Simulation summary

Task: estimate the PET-MAD-S 1.6 (machine-learned potential) result for Pd4Cd5 (C2/m).
Answer: bulk modulus 107 GPa

Task: estimate the r2SCAN+D4 result for Ca2AuP (R3m).
Answer: calculated band gap 0.48 eV

Task: estimate the r2SCAN result for Ag3CuAl2 (Amm2).
Answer: calculated band gap 0.00 eV

Q: What does r2SCAN+D3(BJ) give for C4H8N10O8 (P-1)?
A: The longest distance from H to its first shell of neighbours is 1.035 Å.

Q: What does r2SCAN+D4 give for C2HCl5 (Pnma) (at 1.5 GPa)?
A: The mean electron effective mass is 2.04 electron masses.

Task: estimate the PBEsol result for LuCuSb2 (P4/nmm).
Answer: formation energy -0.54 eV per atom

Q: What does r2SCAN give for ScMn2In4 (I4/mmm)?
A: The volume is 20.7 Å³ per atom.

Task: estimate the LDA result for NbS (niobium(II) sulfide) (P-6m2).
Answer: density of states within about 0.2 eV of the Fermi level 0.618 states/eV per atom and mean Fermi velocity 5.585 10⁵ m/s

Q: What does PBEsol give for V4GaS8 (F-43m) (+1.5% biaxial strain in the (001) plane)?
A: The volume is 16.8 Å³ per atom.
When unstrained V4GaS8 (F-43m) is measured, the volume is 17.34 Å³/atom (diffraction).

Task: estimate the HSE06 result for Fe10CoNi (P-1).
Answer: net magnetic moment 2.64 μB per atom

Q: What does r2SCAN+rVV10 give for C10H10At2N2Pd (C2/m)?
A: The calculated band gap is 1.60 eV.

Task: estimate the r2SCAN+rVV10 result for POI3 (Pmn21) (remark: doubtful: the differences between the cells may be largely numerical noise or rounding).
Answer: calculated band gap 2.45 eV

Q: What does PBEsol give for MnCu2 (Immm)?
A: The formation energy is 0.14 eV per atom.

Task: estimate the LDA result for Ta8Ru3Cd (P4/mmm) (remark: doubtful: it includes the strain energy of another functional's geometry).
Answer: formation energy -0.07 eV per atom

Task: estimate the LAK result for VFeRhPt (Pmmm) (at 3 GPa) (remark: doubtful).
Answer: density of states within about 0.2 eV of the Fermi level 0.500 states/eV per atom, mean Fermi velocity 3.933 10⁵ m/s, spin polarisation near the Fermi level -69.01 % and largest spin moment on one atom 3.310 μB

Q: What does r2SCAN give for WMoP2As2 (Cm)?
A: The volume is 15.9 Å³ per atom.

Q: What does PET-OMAD-S (machine-learned potential) give for Cs2GeCl5Br (I4mm)?
A: The bulk modulus is 12 GPa.

Task: estimate the PBEsol result for Ti5Rh4Pt (P4/mmm).
Answer: volume 14.6 Å³ per atom

Task: estimate the LDA result for In3AlN3As (Pm) (-1.2% biaxial strain in the (100) plane).
Answer: energy relative to the unstrained cell 3.589 meV/atom and mean in-plane stress, positive in tension -2.911 GPa

Q: What does LDA give for FePt6Hg (P4/mmm) (remark: doubtful: it includes the strain energy of another functional's geometry)?
A: The formation energy is -0.09 eV per atom.

Task: estimate the PBEsol result for In2BiSb (P21/m) (+1.5% biaxial strain in the (100) plane).
Answer: lattice constant a 4.685 Å, lattice constant b 4.947 Å, lattice constant c 9.819 Å, density 8.179 g/cm³, mean distance to the nearest neighbour 3.056 Å and shortest distance from Sb to its first shell of neighbours 3.033 Å

Q: What does HSE06+BSE give for CaTi2O4-type magnesium aluminium oxide (+2.4% biaxial strain in the (001) plane)?
A: The refractive index at 589 nm with excitons is 1.820.
Experiment gives unstrained MgAl2O4 (cubic spinel, Fd-3m) a refractive index of 1.72 (ceramic).

Task: estimate the PBEsol result for Cr4Zn2CO (P-3m1) (remark: not the ground state; doubtful).
Answer: density of states within about 0.2 eV of the Fermi level 1.042 states/eV per atom, shear modulus (Hill average) 114.6 GPa, Young's modulus (Hill average) 288.2 GPa, elastic constant C11 329.7 GPa, elastic constant C12 91.68 GPa and elastic constant C13 149.8 GPa

Task: estimate the HSE06 result for MgAlInPbO6 (R3).
Answer: density 6.908 g/cm³, mean distance to the nearest neighbour 1.990 Å, lattice constant a 5.262 Å, lattice constant c 14.11 Å and mean distance from the Pb site to its 6 nearest neighbours 2.167 Å